Calculated properties

cubic LiZnN (F-43m) | DFT-PBEsol | heat of formation -0.36 eV per atom; vs experimental value: formation enthalpy = -137 kJ/mol (powder, high-temperature oxide melt drop solution calorimetry)
half-Heusler TiPtSn (F-43m) | PET-OMat-S (machine-learned potential) | heat of formation -0.84 eV per atom
D022 TiAl3 | DFT-r2SCAN | heat of formation -0.44 eV per atom; vs experimental value: formation enthalpy = -146.4 kJ/mol (DO22, 298 K)
tetragonal TiSiC2 (P-4m2) | rSCAN | heat of formation -0.18 eV per atom
trigonal SbCuS2 (P3m1) | DFT-PBE | heat of formation -0.20 eV per atom; vs experimental value: SbCuS2 (Pnma): formation enthalpy = -119 kJ/mol (298 K, EMF)
HfZrC2 (I41/amd) | PW91 (remark: doubtful: it includes the strain energy of another functional's geometry) | heat of formation -1.00 eV per atom
hexagonal IrCu (P-6m2) | PET-OMat-S (machine-learned potential) | heat of formation 0.11 eV per atom
cubic In4Sb3P (P-43m) | SCAN | heat of formation -0.18 eV per atom